DFT results

According to PET-MAD-S 1.6 (machine-learned potential), TiAlN2 in #115 has a c44 of 120.2 GPa, a VRH Poisson's ratio of 0.286, a longitudinal wave velocity of the polycrystalline aggregate of 9.266 km/s, a transverse acoustic velocity v_T in polycrystalline form of 5.072 km/s and a Θ_D (elastic) of 749.2 K. According to EAM (force field), Co2Pt3Ni in #12 (biaxial ε_∥ = -1%, (001) plane) has an elastic strain energy of 1.751 meV per atom and a mean in-plane stress (negative in compression) of -2.202 GPa. According to DFT-LDA, Mo2S3Se in #11 (biaxial ε_∥ = +1.2%, (001) plane) has an elastic strain energy of 4.415 meV per atom and a mean in-plane stress (negative in compression) of 3.280 GPa. According to r2SCAN meta-GGA, SnSi11 in C222 (-0.75% biaxial strain in the (001) plane) (remark: doubtful) has an elastic strain energy of 1.331 meV per atom. According to r2SCAN meta-GGA, Ti2ZrMoC4 in C2/m (+1.5% biaxial strain in the (001) plane) has a longest C–neighbour distance in the first coordination sphere of 2.295 Å and a relative change in the (001) interplanar spacing of -0.762 %. According to DFT (PBE), Nb3Mo3CoAg in #146 (biaxial ε_∥ = +1.5%, (0001) plane) has an average volume per atom of 16 A^3/atom. At the r2SCAN meta-GGA level, Ba2BiTaO6 in I4/m (-1.2% uniaxial strain along [001]) shows an elastic strain energy of 1.693 meV per atom and a σ (uniaxial, tension positive) of -2.925 GPa. According to DFT (PBEsol), CaZnO2 in #156 (remark: without LO-TO splitting) has a highest phonon wavenumber at q = 0 (without LO–TO splitting) of 519 cm-1. According to DFT (PBEsol), Sr2HfTiO6 in #123 (P = 12 GPa) has an a of 5.534 Å, a lattice constant c of 3.944 Å, a density of 6.841 g/cm³, a mean distance to the closest neighbouring atom of 2.095 Å, a shortest O nearest-neighbour distance of 1.900 Å and a longest O–neighbour distance in the first coordination sphere of 2.014 Å. At the DFT-LDA level, ZrAg in Pm-3m shows a density of states N(E) averaged over approximately E_F ± 0.2 eV of 1.544 states/eV per atom and a mean magnitude of the group velocity on the Fermi surface of 2.810 10⁵ m/s. According to DFT (PBEsol), HfZrGe2O8 in #89 ((001) in-plane biaxial strain of +2.4%, no out-of-plane cell relaxation) has a mean in-plane stress (negative in compression) of 11.72 GPa. At the PET-OMAD-S+D3(BJ) (machine-learned potential) level, MgZnO2 in #156 shows an average volume per atom of 12 A^3/atom. According to DFT (PBEsol), CuAu-ordered GaAlAs2 in #115 has an arithmetic mean of the Voigt and Reuss shear moduli of 41.11 GPa, an aggregate Young's modulus Y (VRH) of 103.4 GPa and an energy relative to the Pmc21 phase of -8.04 meV per atom. At the DFT (PBEsol) level, InGa2NAs2 in #156 shows a density of states N(E) averaged over approximately E_F ± 0.2 eV of 0.122 states/eV per atom. According to r2SCAN meta-GGA, Rh5PtB6 in #155 (biaxial ε_∥ = +0.5%, (0001) plane) has a density of states N(E) averaged over approximately E_F ± 0.4 eV of 0.221 states/eV per atom. According to DFT (PBE), PtNiGe2 in #26 (+1% strain along [100], no Poisson relaxation) has a density of states N(E) averaged over approximately E_F ± 0.2 eV of 0.289 states/eV per atom, an elastic strain energy of 0.812 meV per atom and a σ (uniaxial, tension positive) of 1.896 GPa. According to WC, Au2Ta2P3Cl3 in #38 has a formation energy from the elements of -0.5 eV per atom. According to PET-OMat-S (machine-learned potential), Fe2Co4AgSi in #166 has a B_0 of 183 GPa. According to PET-OMAD-S (machine-learned potential), Ga5AlN5P in #156 has a c44 of 74.75 GPa. According to DFT (PBE), SnSi3Ge4 in #115 (uniaxial strain ∥ [001]: +0.8%) (remark: without LO-TO splitting) has a highest phonon wavenumber at q = 0 (without LO–TO splitting) of 380 cm-1. At the rev-vdW-DF2 level, Pb2Cd3S4Se in Imm2 shows a calculated band-gap energy of 0.9 eV. As measured, unstrained InAs (cubic, F-43m) has a band gap of 0.36 eV (300 K). At the r2SCAN meta-GGA level, zinc-blende InAs in F-43m (+1% uniaxial strain along [111]) (remark: doubtful: the gap is so narrow that the bands may be crossed or inverted) shows a calculated smallest valence-to-conduction band gap at the same k-point of 0.030 eV. At the rev-vdW-DF2 level, VPtS4 in #164 shows an average volume per atom of 18 A^3/atom. According to DFT (PBEsol), Sc2O3 in R-3c (at 4 GPa) has an electron effective mass of 1.61 m₀. According to DFT (PBEsol), In5AlN6 in #8 (uniaxial strain ∥ [100]: +2.25%) has a longest N–neighbour distance in the first coordination sphere of 2.234 Å and an average Poisson strain of -0.685 %. Measurements on unstrained MnSe (Fm-3m) find a density of 5.55 g/cm³ (288 K). Measurements on unstrained MnSe (NiAs type, P63/mmc) find a = 3.87, c = 6.3 Å (powder, 4.2 K, neutron diffraction). According to DFT (PBE), NiAs-type MnSe in #194 (biaxial ε_∥ = -1%, (0001) plane) has an a of 3.747 Å, a lattice constant c of 6.201 Å, a density of 5.900 g/cm³, a mean distance to the closest neighbouring atom of 2.661 Å, a shortest Mn nearest-neighbour distance of 2.661 Å and a longest Mn–neighbour distance in the first coordination sphere of 2.661 Å. According to DFT (PBE), LiC in Immm has a lowest ω_opt(Γ) (< 0 if imaginary) of 287.4 cm-1. As measured, LaAl4 (I4/mmm) has a melting point of 1222 °C (β, incongruent). According to r2SCAN meta-GGA, LaAl4 in I4/mmm has a density of states N(E) averaged over approximately E_F ± 0.2 eV of 0.483 states/eV per atom and a melting temperature of 1400 K. In the lab, SiC (α, P63mc) shows a band gap of 3.03 eV (0 K, indirect). At the GW (G0W0 from PBEsol) level, SiC in #156 shows a calculated band-gap energy of 2.6 eV. According to DFT (PBEsol), TaNb2N3 in R32 (-3% biaxial strain in the (0001) plane, other dimensions held) has an elastic strain energy of 55.48 meV per atom and a mean in-plane stress (negative in compression) of -29.33 GPa. Experimentally, BiScO3 (C2) has a volume of 13.73 Å³/atom (diffraction). At the r2SCAN meta-GGA level, BiScO3 in #221 shows an average volume per atom of 13 A^3/atom. According to r²SCANh, Li2Co3NbO8 in #166 has a calculated smallest valence-to-conduction band gap at the same k-point of 2.870 eV.